First-principles data

| compound | symmetry | system | theory | remark | result | lab value |
|---|---|---|---|---|---|---|
| PdNiPb | P4/nmm | in the PdNiGe lattice | PBEsol | - | mean nearest-neighbour distance 2.477 Å; avg. NN distance at the Pb site (9 neighbors) 2.507 Å | - |
| CsYHgSe₃ | Cmcm | +1% biaxial strain parallel to (001) | PET-OMat-S (machine-learned potential) | - | volume 33.4 A^3/atom | unstrained CsYHgSe3 (Cmcm): volume = 30.65 Å³/atom (153 K, diffraction) |
| B1 SiC | - | +3.6% axial strain along [111] at fixed cross-section | PBE | without LO-TO splitting | highest phonon wavenumber at q = 0 (without LO–TO splitting) 333 cm^-1 | unstrained SiC (3-layer polytype, F-43m): highest zone-centre phonon = 795 cm⁻¹ (Raman) |
| γ-Li₃AsO₄ | - | -0.75% biaxial strain parallel to (001) | SevenNet-0+D3(BJ) (machine-learned potential) | - | strain energy 0.491 meV atom⁻¹; average in-plane normal stress (+ tensile, − compressive) -0.978 GPa | - |
| GaRu₂Al | Fm-3m | - | PBEsol | - | formation energy -0.47 eV/atom | - |
| CsLiCoF₄ | P4/mmm | at 1.5 GPa | PET-OMat-S+D3(BJ) (machine-learned potential) | - | volume 15.9 A^3/atom | - |
| rhombohedral YOF | R-3m | - | PBEsol | - | volume 12.9 A^3/atom | volume = 13.10 Å³/atom (diffraction) |
| orthorhombic tridymite (SiO2) | C2221 | +4.5% uniaxial strain along [010] | HSE06+D3(BJ)-ATM | - | calculated min. direct gap 7.236 eV | unstrained SiO2 (P42/mnm): optical gap = 8.75 eV (single crystal, 290 K, optical absorption threshold) |
| InGa₂AlO₆ | Cm | - | PBEsol | - | unit-cell parameter a 12.42 Å; cell length b 3.095 Å; lattice parameter c 5.918 Å; ρ 5.658 g/cc; mean nearest-neighbour distance 1.880 Å; conventional-cell β 103.3 deg | - |
| fluorite-type PtAl₂ | Fm-3m | -2% biaxial strain parallel to (001) | PBEsol | without LO-TO splitting | highest phonon wavenumber at q = 0 (without LO–TO splitting) 325 cm^-1 | - |
| Cd₂Hg₃ZnTe₆ | P3m1 | P3m1 ordered phase, 30% dissimilar pairs | r²SCAN | - | formation energy -0.36 eV/atom | - |
| In2NSb | P3m1 | - | PBEsol | - | ρ 6.489 g/cc; mean nearest-neighbour distance 2.337 Å; unit-cell parameter a 3.876 Å; lattice parameter c 7.186 Å; avg. NN distance at the Sb site (4 neighbors) 2.805 Å | - |